| Crystal | Space group | System | Functional | Remark | Energy of formation [eV per atom] | experiment |
|---|---|---|---|---|---|---|
| ordered AlP0.75Sb0.25 | Amm2, no. 38 | - | MACE-MPA-0 (machine-learned potential) | - | -0.46 | - |
| Ni2AuIn2 | P3m1, no. 156 | - | r²SCAN | doubtful: it includes the strain energy of another functional's geometry | -0.16 | - |
| Pt3Fe | C2/m, no. 12 | - | GGA-PBE | not the ground state | -0.16 | Pt3Fe (Pm-3m): formation enthalpy -82.6 kJ/mol, or -0.214 eV per atom (give or take 0.024) |
| ordered In0.75Al0.25P | Pmmm, no. 47 | - | RPBE | - | 0.14 | - |
| CrHfCN | Cm, no. 8 | - | GGA-PBEsol | - | -0.86 | - |
| NbVMoSi6 | P2, no. 3 | - | PET-MAD-S 1.6 (machine-learned potential) | - | -0.46 | - |
| MnFePtPd | Pmmm | - | GGA-PBE | doubtful: it includes the strain energy of another functional's geometry | -0.19 | - |
| CSi5 | Imm2, no. 44 | - | DFT-LDA | - | 0.13 | - |
| LaAuCoGe2 | I-4m2 | - | PET-OMat-S (machine-learned potential) | - | -0.52 | - |
| SbGaSe2Te | Cm | - | optB88-vdW | - | -0.29 | - |
| Mg3SnSe2Te2 | Pmmm, no. 47 | - | PET-MAD-S 1.6 (machine-learned potential) | - | -0.93 | - |
| Ge2BiSbTe5 | P1, no. 1 | P1-type order, 33% pairs of dissimilar atoms | GGA-PBEsol | - | -0.09 | - |